DFT results

Calculations on TiW (100) [Fd-3m] [bcc (100)] on magnesium tetraboride (101) [Pnma] with r2SCAN+rVV10 (remark: this method failed a lab check: work of separation) yield a work per unit area to separate the interface into two free surfaces of 3.32 J/m^2.
Calculations on I-4 ZnGa2Te4(001) on I-42m Cu2CdSiTe4(001), fit 2 with r2SCAN+rVV10 yield a work per unit area to separate the interface into two free surfaces of 0.940 J/m^2, a shortest interatomic distance across the interface of 2.55 Å and an interfacial dipole of 0.796 eV.
With HSE06+SOC, we obtain for In0.8125Ga0.1875As0.0625P0.9375/In0.6875Al0.3125As0.5P0.5 on InP(001) a conduction band step from In0.8125Ga0.1875As0.0625P0.9375 to In0.6875Al0.3125As0.5P0.5 of 0.164 eV, a valence band step from In0.6875Al0.3125As0.5P0.5 to In0.8125Ga0.1875As0.0625P0.9375 of -0.0277 eV, a computed E_g(In0.8125Ga0.1875As0.0625P0.9375) of 1.32 eV and a computed E_g(In0.6875Al0.3125As0.5P0.5) of 1.45 eV.
With r2SCAN+rVV10, we obtain for thorium(IV) nitride (0001) [R-3m] on AlInP2 (100) [P-4m2] [zincblende (110)] a work per unit area to separate the interface into two free surfaces of 1.66 J/m^2, a shortest interatomic distance across the interface of 1.81 Å and an interfacial dipole of -1.71 eV.
Calculations on a film of lead iodide (0001) [P63mc] [4H polytype] on RbSmS2 (10-14) [R-3m] with r2SCAN+rVV10 with HSE06 band edges (remark: 4f levels left out) yield a valence band step from RbSmS2 to PbI2 of -1.28 eV and a conduction band step from RbSmS2 to PbI2 of -2.17 eV.
With r2SCAN+rVV10 with HSE06 band edges, we obtain for a film of gallium antimonide (110) [F-43m] on copper germanium sulfide (010) [Cc] a valence band step from Cu2GeS3 to GaSb of 0.371 eV and a conduction band step from Cu2GeS3 to GaSb of -0.245 eV.
Calculations on double perovskite strontium yttrium niobate with HSE yield a computed bandgap energy of 4.9 eV. Experiment gives it a band gap of 3.9 eV (powder, diffuse reflectance).
Calculations on Pa-3 RuTe2(100) on F-43m GaSb(110) with r2SCAN+rVV10 yield a work per unit area to separate the interface into two free surfaces of 0.964 J/m^2, a shortest interatomic distance across the interface of 2.49 Å and an interfacial dipole of 0.122 eV.
Calculations on LaOI on SnSe2 with r2SCAN+rVV10 with HSE06 band edges (remark: this method failed a lab check: barrier for holes) yield a valence band step from LaOI to SnSe2 of 0.483 eV.
With r2SCAN+rVV10, we obtain for neodymium hexaboride (111) [Pm-3m] on YPd3 (100) [Pm-3m], coincidence cell 3 a work per unit area to separate the interface into two free surfaces of 2.72 J/m^2, a shortest interatomic distance across the interface of 2.09 Å and a contact potential difference Φ(NdB6) − Φ(YPd3) of -0.583 eV.
With r2SCAN+rVV10 with HSE06 band edges, we obtain for R-3c Zr3O(0001) on P63/mmc WS2(0001) (remark: this method failed a lab check: a barrier's change between two metals on one substrate) a Schottky barrier height for electrons of 0.639 eV and a Schottky barrier height for holes of 0.865 eV.
Calculations on lithium iodide (110) [Fm-3m] on CsS (011) [Immm], coincidence cell 3 with r2SCAN+rVV10 yield a work per unit area to separate the interface into two free surfaces of 0.190 J/m^2, a shortest interatomic distance across the interface of 3.71 Å and an interfacial dipole of 0.471 eV.